Simulation summary

According to DFT-LDA, wurtzite CdTe has a volume of 32.9 Å³/atom. As measured, CdTe (F-43m) has a volume of 34.01 Å³/atom (diffraction).
At the DFT (PBEsol) level, Pt₄SiGe₃ in Pm (biaxial ε_∥ = +1%, (100) plane) shows a volume of 16.0 Å³/atom.
According to CHGNet 0.3.0 (machine-learned potential), Cs₂RuCl₆ in Fm3̄m (-0.75% [001] uniaxial strain) has a volume of 32.6 Å³/atom.
At the Stillinger-Weber (force field) level, Zn₃SSe₂ in Imm2 shows a volume of 21.9 Å³/atom.
According to PET-OMat-S (machine-learned potential), wurtzite AlSb (biaxial ε_∥ = +1%, (112̄0) plane) has a volume of 30.7 Å³/atom. Experimentally, unstrained AlSb (F-43m) has a volume of 28.86 Å³/atom (diffraction).
At the rigid-ion Morse (force field) level, hematite (Fe₂O₃) shows a volume of 9.5 Å³/atom. Experimentally, Fe2O3 (R-3c) has a volume of 10.04 Å³/atom (diffraction).
According to DFT (r2SCAN), B2 TiPd has a volume of 15.7 Å³/atom. Experiment gives it a volume of 16.08 Å³/atom (diffraction).
According to SevenNet-l3i5+D3(BJ) (machine-learned potential), Zn₂HfSnO₆ in R3 (+0.5% [112̄0] uniaxial strain) has a volume of 11.6 Å³/atom.
According to PBE+D3(BJ), Cu₂ZnSnO₄ in P4mm (under 4.5 GPa) (remark: doubtful: it relaxed to a cell whose proportions differ from the given one's by over 8%) has a volume of 12.4 Å³/atom.
At the DFT (PBE) level, ZrAl₂Sn in Pmm2 (+2% [100] uniaxial strain) shows a volume of 20.4 Å³/atom.
At the GFN1-xTB (tight binding) level, WZ GaAs shows a volume of 24.1 Å³/atom. As measured, GaAs (F-43m) has a volume of 22.59 Å³/atom (diffraction).
At the DFT-LDA level, CuAu-ordered Ga₂AsSb shows a volume of 24.9 Å³/atom.